Computed values

## triclinic Co1 Mo3 Nb8 O32 [P1]
DFT (r2SCAN) results
mean atomic volume: 13.9 Å³ per atom

## YZn2 [Fd-3m]
DFT (r2SCAN) results
density: 6.45 g/cm³
formation energy with respect to competing phases: 73 meV/atom
cohesion energy: 2.74 eV per atom
density of states at the Fermi level: 0.52 per eV per atom

## chalcopyrite MgSnSb2
DFT (r2SCAN) results
electronic dielectric permittivity εel (r2SCAN meta-GGA): 11.92

## orthorhombic Co2 Ga8 Mn1 [Cmmm], (310) slab
DFT (r2SCAN) results
surface formation energy: 1.07 J m-2

## tetragonal Fe3 Ga2 Mn3 [P-4m2], (113) slab
DFT (r2SCAN) results
E_vac − EF: 4.44 eV

## monoclinic Cu1 Pt2 Se4 [P2/m], start: HSE06
G0W0 from HSE06 results
minimum direct G0W0 band gap (HSE06 starting point): 0.56 eV
smallest vertical gap relative to the band gap Eg, both from HSE06-based G₀W₀: 0.28 eV

## tetragonal Gd1 Na1 O2 [I41/amd]
an estimate of Ce³⁺'s light (r²SCAN+U ΔSCF and a learned potential's force constants) results
estimated Ce³⁺ Stokes shift: 0.39 eV
estimated PL linewidth of each Ce(III) doublet component at T = 300 K: 265 meV

## monoclinic Ir1 Ti8 W2 [C2/m]
DFT (PBEsol) results
density: 9.06 g/cm³
formation energy with respect to competing phases: 20 meV/atom
density of states at the Fermi level: 1.31 per eV per atom

## Ag4CdGe2S7 [Cc]
hybrid DFT (HSE06) results
calculated band-gap energy: 1.90 eV

## Heusler LiAg2Sn, (311) slab
DFT (r2SCAN) results
remark: perhaps lowered by a distortion
surface formation energy: 0.79 J m-2

## orthorhombic In1 Pd1 Sr1 [Pnma]
DFT (PBEsol) results
mean atomic volume: 24.1 Å³ per atom

## rhombohedral Ge1 In2 Te1 [R-3m]
r²SCAN+rVV10 results
mean atomic volume: 25.9 Å³ per atom

## orthorhombic Er2 Se4 Sr1 [Pnma]
r²SCAN+rVV10 results
formation energy: -2.28 eV per atom

## TiSn4O10 [P-1], neutral O vacancy
DFT (r2SCAN) results
vacancy-induced change in total magnetic moment: 0.00 μB

## orthorhombic Ba1 Cu3 O4 [Cmmm]
r²SCAN+U results
magnetic moment per atom: 0.00 μB per atom

## orthorhombic Cu1 S1 Sb1 [Pnma], point defect V_Cu (q = 0), at the Cu-rich extreme
DFT (r2SCAN) results
formation enthalpy: 0.32 eV